PBE gives B2 TiZn (space group Pm-3m) a density of 6.064 g/cc, an average distance from each atom to its closest neighbor of 2.721 angstrom, a length of lattice vector a of 3.142 angstrom and a ⟨dNN⟩ (Ti site, 8-fold coordination) of 2.721 angstrom. Measurements on it find a = 3.146 Å (B2 (CsCl type)).
PBE+D3 predicts that zinc blende GaAs ((110) plane strained biaxially by -1%) has an energy difference ΔE with respect to the unstrained lattice of 2.187 meV/atom and an average in-plane normal stress (+ tensile, − compressive) of -1.455 GPa.
PBEsol predicts that trigonal LaYO3 (space group P3m1) has a length of lattice vector a of 3.780 angstrom, a c lattice constant of 17.70 angstrom, a density of 6.274 g/cc, an average distance from each atom to its closest neighbor of 2.331 angstrom, a shortest Y–neighbor distance in the first coordination shell of 2.214 angstrom and a longest Y bond length in the first coordination shell of 2.552 angstrom.
PET-OMat-S (machine-learned potential) gives trigonal ordered Ba0.5Sr0.5Si2 (space group P-3m1) a bulk modulus of 52 GPa.
PBE predicts that cubic Fe5Mn3 (space group Im-3m) has a density of 8.170 g/cc, an average distance from each atom to its closest neighbor of 2.447 angstrom, a length of lattice vector a of 5.651 angstrom and a ⟨dNN⟩ (Mn site, 8-fold coordination) of 2.447 angstrom.
r²SCAN+rVV10 predicts that SiO2 (space group P6222) has a calculated lowest direct band-gap energy E_dir of 6.219 eV. Measurements on SiO2 (P42/mnm) find an optical gap of 8.75 eV (single crystal, 290 K, optical absorption threshold).
HSE06@PBE predicts that cubic Ba2Ta2O7 (space group Fd-3m) has a calculated bandgap of 2.7 eV.
PBE predicts that orthorhombic YReFe2Si2 (space group Cmmm) (constrained to the YReRu2Si2 lattice) has a density of electronic states g(E) within roughly 0.2 eV on either side of the Fermi level of 1.025 states/eV per atom, a spin polarization around the Fermi energy of -26.44 % and a highest spin magnetic moment among all atomic sites of 1.720 μB.
PBEsol predicts that rhombohedral ScGaO3 (space group R3c) ((0001) plane strained biaxially by +2%) has a V/N of 11 Å³/atom.
r2SCAN gives monoclinic NaCu2CrF7 (space group C2/c) a highest spin magnetic moment among all atomic sites of 2.890 μB.
PBEsol predicts that K4Ag2AsBi (space group Amm2) (+3% biaxial strain in the (001) plane) has a wavenumber of the lowest-lying optical phonon at the Brillouin zone centre (negative if imaginary) of 46.45 cm-1.
HSE06@PBE gives an atomically thin sheet of ordered WS0.5Se1.5 (remark: doubtful) an ionization energy of 5.3 eV.
PBE predicts that orthorhombic ScPb2BiO6 (space group Imm2) has a V/N of 15 Å³/atom.
PBEsol predicts that tetragonal BaPdAgIn2 (space group I4mm) has a ΔHf of -0.4 eV atom⁻¹.
PBEsol predicts that orthorhombic Ag2YTe2F (space group Cmmm) (constrained to the Na2YTe2F lattice) has a density of electronic states g(E) within roughly 0.2 eV on either side of the Fermi level of 0.188 states/eV per atom.
PET-OMat-S (machine-learned potential) predicts that hexagonal CaZrNi10 (space group P6/mmm) has a ΔHf of -0.2 eV atom⁻¹.
MACE-MPA-0 (machine-learned potential) gives trigonal MgCdZn2S4 (space group P3m1) an arithmetic mean of the Voigt and Reuss shear moduli of 23.13 GPa, an isotropic Young's modulus in the Voigt–Reuss–Hill (VRH) scheme of 61.44 GPa, an elastic constant C11 of 91.14 GPa, an elastic constant C12 of 45.72 GPa, an elastic constant C13 of 38.29 GPa and an elastic constant C33 of 111.1 GPa.
r2SCAN gives an atomically thin sheet of SnNiBr4 a highest spin magnetic moment among all atomic sites of 1.522 μB.
PBEsol gives ScSbO3 (space group R-3) a conduction-band effective mass of 0.74 mₑ.
WC gives orthorhombic NbZr2TiSi8 (space group Amm2) a density of electronic states g(E) within roughly 0.4 eV on either side of the Fermi level of 0.386 states/eV per atom.
PBEsol gives PbGeHf2O6 (space group P4/mmm) a V/N of 14 Å³/atom.
LDA (VWN) gives Ge2SbGaTe5 (space group P3m1) (P3m1 order with 20% unlike pairs) a density of electronic states g(E) within roughly 0.4 eV on either side of the Fermi level of 0.349 states/eV per atom.
MACE-MPA-0 (machine-learned potential) predicts that cubic TiRu2Al (space group Fm-3m) (constrained to the TiNi2Al lattice) has a polycrystalline longitudinal elastic wave velocity vl of 7.809 km/s, an aggregate shear-wave velocity VS of 4.045 km/s and an elastic Debye temperature θD of 577.7 K.
PET-OMat-S+D3(BJ) (machine-learned potential) predicts that orthorhombic Mg5S3SeTe (space group Imm2) has a wavenumber of the lowest-lying optical phonon at the Brillouin zone centre (negative if imaginary) of 40.74 cm-1.
optB88-vdW gives monoclinic Ta2WCN2 (space group Pm) a density of electronic states g(E) within roughly 0.2 eV on either side of the Fermi level of 0.144 states/eV per atom.
LDA gives NaFeO2 (space group R-3m) (+1.6% uniaxial strain along [0001]) a ⟨ε⊥⟩ of -0.347 %.
PBE gives monoclinic LuVO4 (space group P2_1) a V/N of 12 Å³/atom. When LuVO4 (I41/amd) is measured, the volume is 12.80 Å³/atom (298 K, diffraction).
WC gives monoclinic HfSnGeSi3N8 (space group Pm) (under 4.5 GPa) (remark: doubtful) a directional harmonic mean hole mass ⟨1/mh*⟩⁻¹ of 1.461 mₑ.
PBE predicts that half-Heusler HfNiSi has a directional harmonic mean hole mass ⟨1/mh*⟩⁻¹ of 0.676 mₑ.
r²SCAN+D3(BJ)-ATM predicts that monoclinic Hf2ZrS6 (space group C2/m) has a wavenumber of the lowest-lying optical phonon at the Brillouin zone centre (negative if imaginary) of 55.24 cm-1.
WC gives tetragonal YScInN3 (space group I4mm) ((100) plane strained biaxially by -1%) (remark: doubtful) a conduction-band effective mass of 0.27 mₑ.
PBEsol+SOC gives an atomically thin sheet of ScSbTe3 a conduction-band effective mass of 0.79 mₑ.